Ba7B4Se13 (C2/c): theory against experiment

Volume. Calculations give 28.74 Å³/atom with r2SCAN+rVV10. In the lab it is 28.81 Å³/atom (diffraction).